Relaxed structures from a DFT study of Cd on Ge's site in GeSe (Pnma)

They can include metastable forms and reference structures, such as a clean host or a free molecule. Learned potentials proposed many of the starting structures, and made any amorphous part.

A periodic cell (CdGe47Se48), relaxed in r2SCAN+rVV10:
96
Lattice="-10.9665 0 9.0978 10.9665 0 9.0978 0 11.3908 9.0978" pbc="T T T"
Se -1.663 0.946 2.362
Ge -1.397 2.869 4.036
Se 3.8 0.966 4.437
Ge 1.315 0.961 5.034
Ge 1.322 4.79 5.063
Ge -4.17 0.941 6.281
Se 1.576 2.858 6.742
Se -1.662 0.949 6.84
Se -1.651 4.763 6.848
Se 1.588 6.679 6.795
Ge 4.076 2.863 7.305
Ge -1.396 2.852 8.544
Ge -1.388 6.654 8.565
Se -7.186 0.97 8.993
Se 3.846 0.961 9.012
Se 3.836 4.747 9.027
Se -3.905 2.847 9.106
Se 7.127 2.824 9.132
Se -3.903 6.657 9.101
Ge 1.344 0.961 9.597
Ge 1.331 4.733 9.601
Ge 1.318 8.514 9.632
Cd -9.823 0.982 9.7
Ge -4.174 0.944 10.812
Ge 6.812 0.942 10.843
Ge 6.801 4.737 10.819
Ge -4.179 4.752 10.804
Ge -4.167 8.54 10.818
Se 1.593 2.846 11.31
Se 1.584 6.609 11.312
Se -1.66 0.949 11.367
Se -9.468 3.013 11.401
Se -1.664 4.748 11.367
Se -1.671 8.538 11.398
Se 1.493 10.319 11.382
Ge -6.961 2.897 11.844
Ge 4.004 10.433 11.837
Ge 4.096 2.867 11.89
Ge 4.088 6.643 11.895
Ge -6.877 6.683 11.904
Ge -1.404 2.846 13.07
Ge -1.381 6.633 13.081
Ge -1.391 10.413 13.134
Se 3.847 0.961 13.592
Se -3.916 2.856 13.621
Se 3.822 4.749 13.6
Se -7.135 4.782 13.604
Se 3.83 8.544 13.591
Se -7.152 8.572 13.609
Se 7.061 2.855 13.682
Se -3.883 6.622 13.688
Se 7.079 6.653 13.674
Se -3.901 10.426 13.681
Ge 1.351 0.959 14.164
Ge 1.31 4.742 14.18
Ge 1.321 8.531 14.151
Ge -4.238 0.942 15.291
Ge -4.148 4.709 15.373
Ge 6.805 4.757 15.386
Ge -4.158 8.521 15.389
Ge 6.81 8.558 15.36
Se 1.575 10.455 15.841
Se -1.722 0.939 15.851
Se 1.628 2.837 15.88
Se 1.585 6.641 15.879
Se 9.338 8.572 15.949
Se -1.617 4.703 15.962
Se -1.649 8.521 15.958
Ge 4.085 6.645 16.434
Ge -6.877 6.678 16.443
Ge 4.078 10.456 16.396
Ge 4.142 2.853 16.456
Ge -6.827 10.471 16.462
Ge -1.373 2.771 17.584
Ge -1.397 10.438 17.647
Ge 9.572 10.488 17.593
Ge -1.388 6.629 17.674
Se 3.842 8.57 18.117
Se 3.835 4.76 18.157
Se -3.903 6.623 18.199
Se -7.136 8.561 18.165
Se -3.906 10.438 18.2
Se 7.101 10.451 18.225
Ge 1.325 4.812 18.736
Ge 1.339 8.585 18.695
Ge -4.181 8.532 19.899
Se 1.587 6.716 20.411
Se 1.592 10.466 20.409
Se -1.672 4.748 20.498
Se -1.666 8.54 20.459
Ge 4.093 10.451 20.989
Ge -1.382 6.659 22.177
Ge -1.401 10.44 22.163
Se -3.917 10.425 22.714
Ge 1.304 8.576 23.296
Se 1.625 10.484 24.995

A periodic cell (CdGe23Se24), relaxed in HSE06:
48
Lattice="0 -3.7969 -9.0978 0 -11.3908 0 -10.9665 0 -4.5489" pbc="T T T"
Ge -9.613 -10.381 -13.079
Ge -9.647 -6.641 -13.09
Cd -10.036 -14.18 -12.917
Se -9.253 -8.5 -11.43
Se -9.386 -4.857 -11.353
Se -9.385 -12.137 -11.318
Ge -6.911 -12.262 -10.875
Ge -6.9 -4.7 -10.9
Ge -6.77 -8.475 -10.813
Ge -1.296 -8.567 -9.549
Se -7.178 -2.806 -9.224
Se -7.111 -10.374 -9.137
Se -7.079 -6.582 -9.146
Se -3.725 -4.803 -9.053
Se -3.766 -12.408 -9.007
Se -3.775 -8.596 -9.016
Ge -9.582 -10.389 -8.633
Ge -9.559 -6.615 -8.63
Ge -9.619 -2.833 -8.617
Ge -4.128 -6.702 -7.355
Ge -4.168 -2.942 -7.371
Ge -4.145 -10.501 -7.339
Se -9.29 -12.316 -6.973
Se -9.29 -8.495 -6.916
Se -9.277 -4.719 -6.939
Se -1.685 -10.476 -6.719
Se -1.662 -6.678 -6.746
Se -1.706 -2.875 -6.666
Ge -6.857 -12.238 -6.276
Ge -6.853 -8.509 -6.27
Ge -6.839 -4.684 -6.265
Ge -1.274 -4.804 -5.052
Ge -1.366 -12.343 -5.015
Ge -1.355 -8.571 -5.046
Se -7.414 -10.391 -4.68
Se -7.166 -6.59 -4.596
Se -7.207 -2.777 -4.619
Se -3.849 -12.422 -4.507
Se -3.842 -8.564 -4.521
Se -3.737 -4.806 -4.42
Ge -4.271 -10.495 -2.886
Ge -4.142 -6.723 -2.78
Ge -4.109 -2.905 -2.769
Se -1.783 -10.463 -2.315
Se -1.607 -2.86 -2.158
Se -1.642 -6.697 -2.138
Ge -1.359 -8.655 -0.594
Ge -1.316 -0.889 -0.612

A periodic cell (CdGe23Se24, charge -1, net moment 1 μB), relaxed in HSE06:
48
Lattice="0 -3.7969 -9.0978 0 -11.3908 0 -10.9665 0 -4.5489" pbc="T T T"
Cd -10.064 -14.187 -13.069
Ge -9.617 -10.388 -13.021
Ge -9.639 -6.602 -13.024
Se -9.232 -8.488 -11.388
Se -9.344 -12.177 -11.309
Se -9.326 -4.798 -11.332
Ge -6.884 -12.252 -10.855
Ge -6.861 -4.694 -10.879
Ge -6.748 -8.466 -10.784
Se -7.139 -2.796 -9.2
Se -7.081 -10.368 -9.111
Se -7.059 -6.573 -9.122
Se -3.695 -12.418 -9.018
Se -3.72 -8.587 -9.036
Se -3.629 -4.77 -9.016
Ge -9.566 -10.383 -8.65
Ge -9.549 -6.594 -8.652
Ge -9.601 -2.807 -8.642
Ge -4.095 -10.507 -7.374
Ge -4.063 -6.682 -7.362
Ge -4.117 -2.913 -7.354
Se -9.295 -12.3 -6.978
Se -9.296 -4.696 -6.952
Se -9.286 -8.48 -6.938
Se -1.658 -10.479 -6.692
Se -1.628 -6.672 -6.673
Se -1.688 -2.891 -6.599
Ge -6.842 -12.215 -6.268
Ge -6.838 -8.5 -6.269
Ge -6.853 -4.666 -6.27
Ge -1.375 -12.354 -4.974
Ge -1.382 -8.577 -4.997
Ge -1.372 -4.803 -4.908
Se -7.352 -10.373 -4.66
Se -7.181 -6.576 -4.6
Se -7.207 -2.762 -4.614
Se -3.861 -12.389 -4.492
Se -3.87 -8.58 -4.5
Se -3.863 -4.811 -4.481
Ge -4.227 -10.492 -2.827
Ge -4.173 -6.708 -2.797
Ge -4.133 -2.908 -2.797
Se -1.713 -10.45 -2.294
Se -1.667 -6.668 -2.271
Se -1.639 -2.867 -2.269
Ge -1.247 -8.627 -0.602
Ge -1.268 -4.764 -0.608
Ge -1.176 -0.864 -0.607

A periodic cell (CdGe23Se24, charge -2), relaxed in HSE06:
48
Lattice="0 -3.7969 -9.0978 0 -11.3908 0 -10.9665 0 -4.5489" pbc="T T T"
Cd -10.127 -14.17 -13.025
Ge -9.657 -10.366 -12.972
Ge -9.654 -6.591 -12.961
Se -9.294 -12.165 -11.279
Se -9.195 -8.482 -11.34
Se -9.26 -4.786 -11.29
Ge -6.839 -12.256 -10.809
Ge -6.809 -4.684 -10.826
Ge -6.697 -8.475 -10.733
Se -7.055 -10.382 -9.063
Se -3.742 -8.601 -9.062
Se -7.029 -6.571 -9.081
Se -7.129 -2.785 -9.144
Se -3.58 -12.451 -9.037
Se -3.476 -4.737 -8.99
Ge -9.57 -10.363 -8.689
Ge -9.543 -6.585 -8.709
Ge -9.617 -2.792 -8.664
Ge -4.021 -10.549 -7.405
Ge -3.997 -6.646 -7.385
Ge -4.046 -2.909 -7.347
Se -9.348 -12.277 -6.99
Se -9.307 -8.462 -6.97
Se -9.341 -4.688 -6.986
Se -1.617 -10.493 -6.664
Se -1.615 -6.686 -6.618
Se -1.67 -2.92 -6.492
Ge -6.885 -12.181 -6.258
Ge -6.865 -8.502 -6.257
Ge -6.901 -4.651 -6.28
Ge -1.416 -8.578 -4.97
Ge -1.405 -12.382 -4.919
Ge -1.502 -4.806 -4.699
Se -7.388 -10.361 -4.633
Se -7.23 -6.569 -4.607
Se -4.032 -4.856 -4.621
Se -7.226 -2.743 -4.618
Se -3.907 -12.359 -4.509
Se -3.917 -8.631 -4.501
Ge -4.243 -6.706 -2.865
Ge -4.256 -2.957 -2.913
Ge -4.162 -10.514 -2.771
Se -1.766 -6.662 -2.383
Se -1.813 -2.932 -2.416
Se -1.614 -10.448 -2.33
Ge -1.349 -4.763 -0.762
Ge -1.095 -8.682 -0.65
Ge -0.91 -0.764 -0.642

A periodic cell (CdGe23Se24), relaxed in DD-RSH-CAM:
48
Lattice="0 -3.7969 -9.0978 0 -11.3908 0 -10.9665 0 -4.5489" pbc="T T T"
Ge -9.621 -10.385 -13.077
Ge -9.656 -6.64 -13.088
Cd -10.053 -14.181 -12.932
Se -9.252 -8.502 -11.427
Se -9.38 -12.141 -11.311
Se -9.381 -4.857 -11.346
Ge -6.898 -12.262 -10.876
Ge -6.887 -4.699 -10.902
Ge -6.755 -8.474 -10.815
Ge -1.287 -8.566 -9.549
Se -7.177 -2.807 -9.222
Se -7.109 -10.372 -9.135
Se -7.076 -6.581 -9.144
Se -3.726 -4.804 -9.054
Se -3.773 -12.407 -9.008
Se -3.773 -8.598 -9.015
Ge -9.589 -10.389 -8.636
Ge -9.565 -6.617 -8.631
Ge -9.627 -2.833 -8.616
Ge -4.138 -6.704 -7.351
Ge -4.184 -2.944 -7.367
Ge -4.156 -10.502 -7.333
Se -9.29 -12.315 -6.967
Se -9.29 -8.497 -6.909
Se -9.277 -4.721 -6.934
Se -1.661 -6.676 -6.752
Se -1.685 -10.476 -6.723
Se -1.71 -2.875 -6.67
Ge -6.846 -12.235 -6.278
Ge -6.843 -8.508 -6.272
Ge -6.829 -4.684 -6.269
Ge -1.264 -4.803 -5.052
Ge -1.36 -12.343 -5.015
Ge -1.347 -8.57 -5.046
Se -7.406 -10.391 -4.676
Se -7.167 -6.589 -4.594
Se -7.208 -2.776 -4.62
Se -3.852 -12.423 -4.508
Se -3.843 -8.565 -4.521
Se -3.738 -4.807 -4.422
Ge -4.284 -10.496 -2.882
Ge -4.154 -6.722 -2.779
Ge -4.118 -2.908 -2.766
Se -1.784 -10.46 -2.319
Se -1.605 -2.861 -2.164
Se -1.643 -6.694 -2.146
Ge -1.357 -8.649 -0.594
Ge -1.311 -0.89 -0.615

A periodic cell (CdGe23Se24, charge -1, net moment 1 μB), relaxed in DD-RSH-CAM:
48
Lattice="0 -3.7969 -9.0978 0 -11.3908 0 -10.9665 0 -4.5489" pbc="T T T"
Cd -10.063 -14.186 -13.072
Ge -9.627 -10.391 -13.019
Ge -9.65 -6.6 -13.021
Se -9.233 -8.489 -11.386
Se -9.339 -12.176 -11.298
Se -9.32 -4.798 -11.322
Ge -6.845 -4.695 -10.876
Ge -6.87 -12.25 -10.85
Ge -6.736 -8.465 -10.784
Se -7.136 -2.797 -9.195
Se -7.078 -10.365 -9.103
Se -7.055 -6.574 -9.116
Se -3.706 -12.417 -9.024
Se -3.718 -8.587 -9.039
Se -3.636 -4.776 -9.021
Ge -9.574 -10.383 -8.652
Ge -9.556 -6.595 -8.653
Ge -9.61 -2.806 -8.641
Ge -4.106 -10.507 -7.374
Ge -4.073 -6.685 -7.359
Ge -4.129 -2.915 -7.357
Se -9.293 -12.298 -6.973
Se -9.286 -8.481 -6.933
Se -9.297 -4.698 -6.95
Se -1.659 -10.479 -6.696
Se -1.626 -6.672 -6.677
Se -1.689 -2.89 -6.604
Ge -6.828 -12.214 -6.269
Ge -6.825 -8.497 -6.269
Ge -6.843 -4.666 -6.271
Ge -1.367 -12.354 -4.974
Ge -1.375 -8.578 -4.996
Ge -1.363 -4.802 -4.908
Se -7.332 -10.372 -4.654
Se -7.181 -6.575 -4.596
Se -7.208 -2.761 -4.613
Se -3.864 -12.391 -4.5
Se -3.873 -8.579 -4.503
Se -3.864 -4.81 -4.487
Ge -4.243 -10.495 -2.83
Ge -4.187 -6.707 -2.799
Ge -4.146 -2.909 -2.799
Se -1.719 -10.448 -2.298
Se -1.669 -6.668 -2.276
Se -1.639 -2.865 -2.275
Ge -1.251 -8.618 -0.605
Ge -1.255 -4.763 -0.608
Ge -1.178 -0.872 -0.611

A periodic cell (CdGe23Se24, charge -2), relaxed in DD-RSH-CAM:
48
Lattice="0 -3.7969 -9.0978 0 -11.3908 0 -10.9665 0 -4.5489" pbc="T T T"
Cd -10.119 -14.167 -13.02
Ge -9.669 -10.366 -12.972
Ge -9.667 -6.591 -12.964
Se -9.288 -12.159 -11.268
Se -9.193 -8.481 -11.338
Se -9.255 -4.792 -11.283
Ge -6.825 -12.254 -10.806
Ge -6.795 -4.684 -10.824
Ge -6.685 -8.476 -10.732
Se -7.052 -10.381 -9.055
Se -3.741 -8.601 -9.066
Se -7.025 -6.57 -9.077
Se -7.127 -2.785 -9.139
Se -3.59 -12.449 -9.046
Se -3.484 -4.741 -8.995
Ge -9.578 -10.361 -8.694
Ge -9.551 -6.585 -8.714
Ge -9.625 -2.793 -8.666
Ge -4.028 -10.55 -7.404
Ge -4.005 -6.649 -7.383
Ge -4.056 -2.909 -7.35
Se -9.351 -12.276 -6.988
Se -9.307 -8.463 -6.967
Se -9.342 -4.689 -6.984
Se -1.616 -10.493 -6.666
Se -1.615 -6.685 -6.621
Se -1.67 -2.921 -6.496
Ge -6.877 -12.181 -6.258
Ge -6.855 -8.499 -6.257
Ge -6.892 -4.65 -6.282
Ge -1.409 -8.577 -4.966
Ge -1.397 -12.383 -4.917
Ge -1.493 -4.807 -4.696
Se -7.369 -10.359 -4.627
Se -7.232 -6.568 -4.604
Se -4.033 -4.855 -4.627
Se -7.227 -2.743 -4.614
Se -3.909 -12.358 -4.515
Se -3.921 -8.632 -4.504
Ge -4.256 -6.706 -2.866
Ge -4.27 -2.956 -2.917
Ge -4.175 -10.515 -2.769
Se -1.768 -6.661 -2.384
Se -1.816 -2.932 -2.42
Se -1.617 -10.449 -2.333
Ge -1.337 -4.761 -0.758
Ge -1.095 -8.675 -0.652
Ge -0.912 -0.78 -0.65
